First-principles data

Compound, Symmetry, System, Method, Remark, Result, measured
Ti3Ag, Pm-3m, -, PET-OMat-S (machine-learned potential), -, atomic volume 17.2 Å^3/atom, Ti3Ag (P4/mmm): volume 17.31 Å³/atom (diffraction)
HfSiN2O, P21, -, MACE-MPA-0 (machine-learned potential), -, GH 32.52 GPa; Hill Young's modulus EH 81.14 GPa; polycrystalline Poisson's ratio ν (Hill average) 0.247; vL (polycrystal) 4.262 km/s; S-wave velocity of the polycrystalline material 2.469 km/s; elastic Debye temperature θD 326.5 K, -
IrPdNi2Si4, Pm, -, SevenNet-0 (machine-learned potential), doubtful: it relaxed to a cell whose proportions differ from the given one's by over 8%; without LO-TO splitting, highest-frequency Γ mode without LO–TO splitting 381 cm-1, -
wurtzite gallium mononitride, P63mc, -, DFT-PBEsol, -, bulk modulus 189 GPa, bulk modulus 188 GPa (hexagonal)
K3Ca2Cl7, I4/mmm, -, revPBE+D3(BJ), -, effective mass of electrons 0.48 m₀, -
scandium orthotantalate (ScTaO4), Cmmm, at the lattice parameters of AlTaO4, DFT-HSE06, -, theoretical VBM–CBM gap 4.30 eV, -
TaNbO5, P2/m, "ε_biax = +2.4% in the (001) plane, all other strains zero", DFT-PBEsol, doubtful, hole effective mass mh* harmonically averaged over directions 5.456 m₀, -
galena (lead sulphide), Fm-3m, -, GLLB-SC, -, theoretical VBM–CBM gap 0.94 eV, band gap 0.41 eV (direct)
AgInSn2, P-6m2, under uniaxial strain of -1% in the [11-20] direction, DFT (LDA), -, atomic volume 24.7 Å^3/atom, -
AlBN2, P3m1, biaxially strained by -3% in the (0001) plane, DFT-PBEsol, -, elastic strain energy 27.84 meV per atom; average in-plane stress (tensile positive) -19.04 GPa, -
In2Al4N3Sb3, P3m1, at 6 GPa, r2SCAN+rVV10, -, average DOS within approximately ±0.4 eV of the Fermi level 0.245 states/eV per atom, -
HfSn2GeO8, Cmm2, -, DFT-r2SCAN, -, hole effective mass mh* harmonically averaged over directions 1.578 m₀, -
GaAlPSb, Pmm2, "ε_biax = +2% in the (010) plane, all other strains zero", PET-OMat-S+D3(BJ) (machine-learned potential), without LO-TO splitting, highest-frequency Γ mode without LO–TO splitting 384 cm-1, -
Sr2HfZrO6, P21/c, biaxially strained by +1.6% in the (001) plane, DFT-PBE, -, effective mass of electrons 0.66 m₀, -
NbN, P63mc, -, DFT-PBE, -, average DOS within approximately ±0.2 eV of the Fermi level 0.299 states/eV per atom; Fermi velocity averaged over the Fermi surface 3.167 10⁵ m/s, -
CsKHCl, P4mm, under uniaxial strain of -1.2% in the [001] direction, DFT-PBEsol, -, effective mass of electrons 0.82 m₀, -